Calculated properties

Ta₂NbWRu₂ (space group Cmmm) | HSE | Debye temperature ΘD from the average sound velocity: 395.7 K
Ga4AlN4As (space group I-4m2) | GGA-PBEsol | C33: 190.8 GPa | C44: 87.12 GPa | νH: 0.300 | hardness (Vickers, empirical estimate): 10.42 GPa | longitudinal wave speed cL in a polycrystal: 6.577 km/s | vt (polycrystal): 3.517 km/s
YBiO₄ (space group I4₁/amd) | r²SCAN | average volume per atom: 15.5 A^3/atom
ordered NaBeAs₀.₂₅P₀.₇₅ (space group Imm2) | SOGGA11 | theoretical minimum direct band gap: 1.231 eV
PdNi₂Ge₄ (space group R3̄m), +4.5% biaxial strain in the (0001) plane, other dimensions held | GGA-PBEsol (remark: without LO-TO splitting) | top zone-centre optical mode: 243 1/cm
ScIn₂N₃ (space group Imm2) | PET-OMAD-S (machine-learned potential) | formation energy: -0.58 eV/atom
ordered Ba₀.₅Sr₀.₅Al₂S₂Se₂ (space group C222) | GGA-PBEsol | lowest zone-center optical phonon frequency (negative if imaginary): 39.11 1/cm | ε∞ (isotropic average): 5.134 | mean long-wavelength refractive index: 2.266
GaS (space group R-3m) | revPBE0 | theoretical VBM–CBM gap: 3.12 eV [experiment: GaS (3-layer polytype, R-3m): band gap 2.55 eV (film, room-temperature photoluminescence)]
Bi₃SbS₄O₄ (space group Amm2) | HSE (remark: doubtful: the cell and its end members may not have kept one structure) | mixing enthalpy with respect to I4/mmm BiSO and I4/mmm SbSO: -8.107 meV atom⁻¹
Ca3MgPNI2 (space group Pm) | r²SCAN | formation energy: -1.40 eV/atom
MgHgS2 (space group P-4m2), at 4 GPa | GW (G0W0 from PBE) | theoretical minimum direct band gap: 2.233 eV
SrAlSi (space group P4/nmm), on the lattice of CaAlSi | LDA | theoretical VBM–CBM gap: 0.00 eV [experiment: unstrained SrAlSi (phase not stated): band gap 0 eV (a metal, no gap)]
InLaPt₂Al₂ (space group P3̄m1) | SevenNet-l3i5 (machine-learned potential) | lowest zone-center optical phonon frequency (negative if imaginary): 46.86 1/cm
Sr₂La₂O₂S₃ (space group C2/m) | r²SCAN | lowest zone-center optical phonon frequency (negative if imaginary): 76.67 1/cm | ε∞ (isotropic average): 4.309 | mean long-wavelength refractive index: 2.076
Cs₂NiPdCoS₄ (space group C2/m) | r2SCAN0 | average volume per atom: 25.5 A^3/atom
KAcSn2Se4 (space group I4/mmm) | HSE | theoretical VBM–CBM gap: 0.60 eV
InAg₂Bi (space group Pmmn) | HSE | D(E) averaged from about 0.2 eV below to about 0.2 eV above EF: 0.336 states/eV per atom
Ti₂Sn₂PtS₁₀ (space group P3̄m1) | rev-vdW-DF2 (remark: doubtful: it includes the strain energy of another functional's geometry) | formation energy: -0.87 eV/atom
LiGeP (space group P3m1) | WC | average electron effective mass: 0.35 m₀
c-boron monoarsenide, +3% uniaxial strain along [001] | PBEsol+D3 | theoretical VBM–CBM gap: 1.05 eV [experiment: unstrained BAs (cubic (zinc blende), F-43m): band gap 1.82 eV (single crystal, 300 K, UV-visible absorption)]
Cd₂MgHg₂ZnS₆ (space group Cm), -1% biaxial strain in the (001) plane | r²SCAN | strain energy: 1.149 meV atom⁻¹ | mean in-plane stress (negative in compression): -0.772 GPa
Hf₂CrN₃ (space group Immm) | HSE (remark: without LO-TO splitting) | top zone-centre optical mode: 663 1/cm
ordered FrCs₀.₅K₁.₅Br₃ (space group C2/m) | PET-MAD-S 1.6 (machine-learned potential) | formation energy: -2.04 eV/atom
Pd₅GaP (space group P4/mmm) | rev-vdW-DF2 | D(E) averaged from about 0.2 eV below to about 0.2 eV above EF: 0.122 states/eV per atom